Calculated properties

| compound | space group | system | functional | result | measured |
|---|---|---|---|---|---|
| Se | #221 | - | DFT-r2SCAN | mean atomic volume 22.2 Å³/atom | Se (P21/c): volume 28.47 Å³/atom (173 K, diffraction) |
| AlIr<sub>2</sub>Cu<sub>21</sub> | #10 | - | EV93 | D(E) averaged from about 0.4 eV below to about 0.4 eV above E<sub>F</sub> 0.372 states/eV per atom | - |
| Ta<sub>4</sub>Ir<sub>3</sub> | #191 | - | MACE-MPA-0 (machine-learned potential) | mean atomic volume 16.7 Å³/atom | - |
| ordered SnS<sub>0.5</sub>Se<sub>0.5</sub> | - | two-dimensional crystal, ε<sub>biax</sub> = +2.25% in plane | SCAN | E<sub>vac</sub> − E<sub>VBM</sub> 4.68 eV | - |
| HfZrTa<sub>2</sub>N<sub>4</sub> | #160 | in the HfZrV<sub>2</sub>N<sub>4</sub> lattice | DFT-r2SCAN | nearest-neighbor distance averaged over all atoms 2.158 Å; average Ta-site bond length (6 nearest neighbors) 2.147 Å | - |
| TaIr | #221 | - | DFT (LDA) | D(E) averaged from about 0.2 eV below to about 0.2 eV above E<sub>F</sub> 1.316 states/eV per atom; average v<sub>F</sub> 4.915 10⁵ m/s | - |
| RbAuF<sub>4</sub> | #123 | - | DFT-PBEsol | D(E) averaged from about 0.2 eV below to about 0.2 eV above E<sub>F</sub> 0.163 states/eV per atom | - |
| Ti<sub>3</sub>S<sub>3</sub>Se<sub>2</sub>Te | #156 | - | HSE06+D3(BJ) | calculated E<sub>gap</sub> 0.00 eV | - |